DFT results

[DD-r2SCANH] Li2O (Fm-3m): theoretical electronic band gap = 8.8 eV; vs measured: band gap = 8.0 eV
[r2SCAN+U] copper zinc tungsten oxide (CuZnW2O8) (P-1): theoretical electronic band gap = 1.1 eV
[HSE06] tetragonal SiS2 (I-42d): theoretical electronic band gap = 4.0 eV
[HSE06] anorpiment (As2S3) (P-1): theoretical electronic band gap = 2.6 eV; vs measured: As2S3 (monoclinic alpha (orpiment), P21/c): band gap = 2.7 eV (optical absorption)